C4H4CaO6 (C2/c): calculated and measured properties

Volume: calculated: r2SCAN+rVV10 9.14 Å³/atom | measured: 9.39 Å³/atom (298 K, diffraction)